Crystal, Symmetry, System, Method, Remark, Result, experiment
Sc2YInAl2N6, "P1, #1", -, GGA-PBE, -, mean bond length at the Y site for 4-fold coordination 2.288 angstrom, -
ordered Ge0.5Sn0.5O2, "Cmmm, #65", -, GGA-PBE, -, formation energy -1.58 eV/atom, -
rock-salt LiCl, Fm-3m, "(110) surface, 5.4 Å film", r²SCAN, -, mean nearest-neighbour distance 2.493 angstrom; distance between the top and bottom atomic planes of the slab 3.638 angstrom; minimum interatomic distance 2.423 angstrom, -
MgCdZnO3(100), "Imm2, #44", d_slab = 6.7 Å, DFT-LDA, -, computed band gap Eg 1.07 eV, -
LaYTa2O8, "P2, #3", "point defect Ta_i⁰, 24-atom cell, chemical potentials of the pure elements", GGA-PBEsol, -, defect formation enthalpy ΔHf 4.31 eV, -
Ta2W2MoN5, "P3m1, #156", "point defect V_N⁰ (site 4 of 5), 40 atoms/cell", GGA-PBEsol, -, "near-Fermi-level density of states (DOS, window half-width ≈ 0.4 eV) 0.384 states/eV per atom", -
Pt2SeTe3, Cm, "(010) surface, 4.0 Å film", GGA-PBE, doubtful: it includes the strain energy of another functional's geometry, surface energy 0.54 J/m2, -
SnS2(001), "Fd-3m, #227", d_slab = 5.2 Å, GGA-PBE, -, VBM depth below vacuum 5.91 eV, "SnS2 (2H polytype, hexagonal layered, P-3m1): ionisation energy = 6.44 eV (single crystal, (001) face, 300 K, XPS valence band and secondary electron cut-off)"
ferroelectric LiNbO3(11-20), -, d_slab = 7.8 Å, DFT-LDA, -, conduction band minimum below the vacuum level 4.44 eV, LiNbO3 (R3c): electron affinity = 1.5 eV
Mn2CdSi, P4/mmm, "(110) surface, 5.8 Å film", GGA-PBEsol, -, E_vac − EF 4.43 eV, -
InBP2, R3m, "(11-20) surface, 7.4 Å film", RPBE, -, conduction band minimum below the vacuum level 4.26 eV, -
HfMoCN, P3m1, "neutral N vacancy, 36-atom cell, from the pure elements", PET-OMat-S (machine-learned potential), -, defect formation enthalpy ΔHf 3.80 eV, -
Zn3SSeTe, Cm, -, GGA-PBE, -, minimum interatomic distance 2.361 angstrom, -
BiInSe2Te, "R3m, #160", "free-standing 2D crystal, layer count 2", HSE06@PBE, -, computed minimum vertical band gap 1.596 eV, -
hcp Zn(10-10), "P63/mmc, #194", d_slab = 9.0 Å, MACE-MPA-0 (machine-learned potential), -, surface energy 0.57 J/m2, Zn (P63/mmc): mean surface energy = 0.83 J/m² (at melting point)
3R-WS2, "R3m, #160", "free-standing 2D crystal, layer count 2", PBE+D3(BJ), -, energy of cleavage 0.58 J/m2, -
ordered InSe0.75S0.25, "C2/m, #12", "free-standing 2D crystal, layer count 2", HSE06@PBE, -, VBM depth below vacuum 6.10 eV, -
Ge3STe2(010), "Cm, #8", d_slab = 4.0 Å, GGA-PBEsol, -, conduction band minimum below the vacuum level 3.99 eV, -
ordered Mg0.4Zn0.6O, "Imm2, #44", -, HSE06+D4, -, computed widest band gap in the vicinity of the Fermi level 3.225 eV; computed ε(lowest unoccupied) − ε(highest occupied) 3.225 eV, "Mg0.4Zn0.6O (alloy, wurtzite, P63mc): optical gap = 4.35 eV (film, 298 K, approximate, excitonic absorption edge, barrier layers, optical transmittance)"
ZrPt3Se8, -, sheet, GGA-PBE, -, conduction band minimum below the vacuum level 4.94 eV, -
NaCrSSe, R3m, "neutral Na vacancy, 28-atom cell", GGA-PBE, -, total magnetic moment per cell 20 μB; highest spin moment of any atom 2.740 μB, -
beta-CsCrCl3(010), -, d_slab = 10.7 Å, GGA-PBEsol, not the ground state, highest spin moment of any atom 3.400 μB, -
Ca2ZnN2, "I4/mmm, #139", "point defect V_Zn⁰, 25 atoms/cell", GGA-PBEsol, "doubtful: the moment doesn't fit the electron count, so bands are partly filled on this k-mesh", total magnetic moment per cell 1.434 μB; highest spin moment of any atom 0.377 μB, -
monoclinic Nb6C5(110), "C2/m, #12", d_slab = 9.1 Å, PET-OMAD-S (machine-learned potential), -, surface energy 2.80 J/m2, -